Simulation summary

| Compound | Symmetry | Theory | Result | experimental value |
|---|---|---|---|---|
| orthorhombic HfGeSi2O8 | Immm | r2SCAN | E_f -2.68 eV atom⁻¹ | - |
| cubic MgTe | Fm-3m | PET-OMat-S+D3(BJ) (machine-learned potential) | atomic volume 25.4 Å³/atom | MgTe (P63mc): volume = 33.00 Å³/atom (diffraction) |
| monoclinic ICl | P21/c | MACE-MPA-0+D3(BJ) (machine-learned potential) | E_f -0.55 eV atom⁻¹ | formation enthalpy = -8.44 kcal/mol (α, 298 K) |
| monoclinic InGaSe2Te | Cm | r²SCAN+D3(BJ) | lowest zone-center optical phonon frequency (negative if imaginary) 15.44 cm⁻¹ | - |
| tetragonal Mg2PtAg | P4/mmm | PET-MAD-S 1.6 (machine-learned potential) | G_VRH 28.54 GPa; VRH-averaged elastic modulus E 76.41 GPa; second-order elastic constant C11 98.64 GPa; second-order elastic constant C12 73.41 GPa; second-order elastic constant C13 74.05 GPa; second-order elastic constant C33 80.02 GPa | - |
| orthorhombic Ti2GaB3 | Imm2 | r2SCAN | E_f -0.61 eV atom⁻¹ | - |
| orthorhombic Mg2PAs3 | Cmc21 | PBEsol | atomic volume 24.2 Å³/atom | - |
| Al3GaO6 | Cm | PBEsol | bulk modulus K 187 GPa | - |